Calculated properties

Task: estimate the r2SCAN result for a nanosheet of WS$_2$ (+4% equibiaxial in-plane strain).
Answer: calculated VBM–CBM gap 0.97 eV

Task: estimate the HSEsol result for WMoS$_4$ (space group P$\bar{6}$m2, No. 187) (+0.75% (0001) biaxial strain).
Answer: calculated VBM–CBM gap 1.32 eV
In the lab, unstrained WMoS4 (alloy, P63/mmc) shows a band gap of 1.4 eV (photoluminescence at ambient conditions).

Task: estimate the rev-vdW-DF2 result for PbZnSe2 (space group P-6m2) (at 1 GPa) (remark: doubtful: the gap is so narrow that the bands may be crossed or inverted).
Answer: calculated VBM–CBM gap 0.07 eV

Q: What does HSE06@PBE give for cotunnite-type SnCl2 (space group Pnma)?
A: The calculated VBM–CBM gap is 3.87 eV.
Experiment gives SnCl2 (Pnma) a band gap of 3.9 eV.

Q: What does PBEsol give for Pt$_3$Ni$_3$Ge$_2$Si (space group Pm, No. 6) (-4.5% (001) biaxial strain, out-of-plane dimension fixed)?
A: The calculated VBM–CBM gap is 0.00 eV.

Task: estimate the rVV10 result for Ge$_3$Si (space group P$\bar{4}$m2, No. 115) (-1% (100) biaxial strain).
Answer: calculated VBM–CBM gap 0.00 eV

Q: What does LDA give for PtCu (space group C2)?
A: The calculated VBM–CBM gap is 0.00 eV.

Q: What does r2SCAN give for HfTi$_3$O$_8$ (space group Cm, No. 8) (+2% (100) biaxial strain)?
A: The calculated VBM–CBM gap is 2.27 eV.

Task: estimate the HSE03 result for TeSe2 (space group P43212) (-1% biaxial strain in the (110) plane) (remark: doubtful: the step to a band edge, which was taken from another method's bands, may not hold here).
Answer: calculated VBM–CBM gap 0.85 eV

Task: estimate the WC result for NiCuMg (space group P3m1).
Answer: calculated VBM–CBM gap 0.00 eV

Q: What does HSE06@PBE give for MgZn$_2$O$_3$ (space group P3m1, No. 156) (-1.5% (10$\bar{1}$0) biaxial strain)?
A: The calculated VBM–CBM gap is 2.88 eV.
In the lab, MgZn2O3 (alloy, P63mc) shows a band gap of 3.99 eV (film, optical transmission).

Task: estimate the HSE06 result for a sheet of AuI.
Answer: calculated VBM–CBM gap 3.13 eV

Q: What does GW (G0W0 from PBE) give for Mo4S5Se3 (space group Pm)?
A: The calculated VBM–CBM gap is 1.07 eV.

Task: estimate the PBE result for a nanosheet of VNbS$_4$.
Answer: calculated VBM–CBM gap 0.00 eV

Q: What does PBE give for NaAg$_2$PS$_4$ (space group P$\bar{4}$2c, No. 112)?
A: The calculated VBM–CBM gap is 1.46 eV.

Task: estimate the revPBE result for Ni$_6$MoSi$_6$ (space group P6/mmm, No. 191).
Answer: calculated VBM–CBM gap 0.00 eV

Task: estimate the PW91 result for Sn$_2$SSe$_3$ (space group C2, No. 5).
Answer: calculated VBM–CBM gap 1.20 eV

Task: estimate the rSCAN result for TaNbP$_2$ (space group Imm2, No. 44) (+3% (100) biaxial strain).
Answer: calculated VBM–CBM gap 0.00 eV

Task: estimate the HSE06@PBE result for defect chalcopyrite ZnGa2Te4 (space group I-4).
Answer: calculated VBM–CBM gap 1.58 eV
As measured, ZnGa2Te4 (I-4) has a band gap of 1.35 eV (defect chalcopyrite, 298 K, structure uncertain).

Task: estimate the LDA+U result for cuprite Cu$_2$O.
Answer: calculated VBM–CBM gap 0.79 eV
Experimentally, it has a band gap of 2.17 eV (0 K, direct).

Task: estimate the PBEsol result for InGaAlN$_3$ (space group Cc, No. 9) (uniaxially strained by +1.6% along [010]).
Answer: calculated VBM–CBM gap 1.43 eV

Q: What does HSE06 give for CaPb$_2$Ti$_3$O$_9$ (space group P4mm, No. 99)?
A: The calculated VBM–CBM gap is 3.02 eV.

Task: estimate the PBE+D3(BJ) result for As2SbTe3 (space group P3m1).
Answer: calculated VBM–CBM gap 0.00 eV

Q: What does LDA give for hexagonal WO$_3$ (space group P6/mmm, No. 191)?
A: The calculated VBM–CBM gap is 0.51 eV.
When WO3 (hexagonal, P6/mmm) is measured, the optical gap is 3.17 eV (nanostructure, hydrothermal nanosheet film grown with 20% ethanol, UV-Vis Tauc plot).